Simulation summary

We ran MS2 on CuScF4 (P-43m, cubic) (4 GPa) and found that its volume is 15.1 Å³ per atom.
When Ti7Bi (I4/mmm, tetragonal) is calculated with PBEsol, the volume is 17.6 Å³ per atom.
We ran PBEsol on PtRu8 (I4/mmm, tetragonal) and found that its volume is 13.5 Å³ per atom.
When TaTiCo6 (I4mm, tetragonal) is calculated with rSCAN, the volume is 11.9 Å³ per atom.
We ran HSE06 on Pd7Cu (Fmmm, orthorhombic) and found that its volume is 14.6 Å³ per atom.
When PbHgTe2 (C2/m) is calculated with PBEsol, the volume is 30.0 Å³ per atom.
When WAu3 (Pmmn, orthorhombic) (uniaxial strain ∥ [010]: +1.5%) is calculated with EAM (force field), the volume is 17.6 Å³ per atom.
We ran PET-MAD-S 1.6 (machine-learned potential) on In2Sn (Fm-3m) and found that its volume is 31.0 Å³ per atom.
When CsCl-type VRu (starting prototype: CsCl) is calculated with mBEEF, the volume is 13.2 Å³ per atom. As measured, it has a volume of 13.37 Å³/atom (diffraction).
When In6GaSb7 (R3, rhombohedral) is calculated with SevenNet-0+D3(BJ) (machine-learned potential), the volume is 34.1 Å³ per atom.
When Na2SiN2 (C2/m, monoclinic) is calculated with PBEsol, the volume is 15.4 Å³ per atom.
We ran r2SCAN on Ga3Al5PAs7 (Pm) and found that its volume is 22.5 Å³ per atom.
We ran PBEsol on Cr3Mo3Si2 (R-3) (at 5 GPa) and found that its volume is 12.6 Å³ per atom.
When Cs3KRb2O6 (Imm2, orthorhombic) (-1.2% isotropic strain within the (001) plane) is calculated with SevenNet-l3i5 (machine-learned potential), the volume is 24.7 Å³ per atom.
We ran PBEsol on Fe2Pd6CuAg (Cm, monoclinic) and found that its volume is 13.9 Å³ per atom.
We ran PBEsol on AlAs (Pa-3, cubic) and found that its volume is 21.0 Å³ per atom. Experiment gives AlAs (F-43m) a volume of 22.67 Å³/atom (diffraction).